Simulation summary

[DFT-r2SCAN] C1 Li2 O3 (P63/mmc): volume = 9.4 Å³ per atom [lab value: C1 Li2 O3 (C2/c): volume 9.74 Å³/atom (diffraction)]
[DFT-PBEsol] KCrS2 (potassium chromium sulfide) (P-3m1): formation energy = -0.96 eV per atom
[DFT-PBEsol] Mo2Ir3Rh3 intermetallic (P-6m2), neutral Mo vacancy (VMo) (site 2 of 2), 24-atom simulation cell: density of states within about 0.4 eV of the Fermi level = 0.706 states/eV per atom
[MACE-MPA-0 (machine-learned potential)] BaAuIn3 intermetallic (I4mm): shear modulus (Hill average) = 16.72 GPa, Young's modulus (Hill average) = 43.72 GPa, elastic constant C11 = 54.87 GPa, elastic constant C12 = 20.81 GPa, elastic constant C13 = 33.31 GPa, elastic constant C33 = 60.85 GPa
[DFT-r2SCAN] CePd2In intermetallic (P63/mmc): theoretical band gap = 0.00 eV [lab value: band gap 0 eV (a metal, no gap)]
[r2SCAN+SOC] HfW2TiSi4 (hafnium tungsten titanium silicide) (Pm), Sb-on-Si substitution (SbSi) (site 1 of 4), 1 of 16 replaced: density of states within about 0.4 eV of the Fermi level = 0.364 states/eV per atom
[DFT-PBEsol] Sc6PtSn2 intermetallic (P31m): density of states within about 0.4 eV of the Fermi level = 1.240 states/eV per atom
[DFT-PBEsol] Cu4MnTe4 (copper manganese telluride) (I-42m), (001) facet, 11.8 Å slab: theoretical band gap = 0.00 eV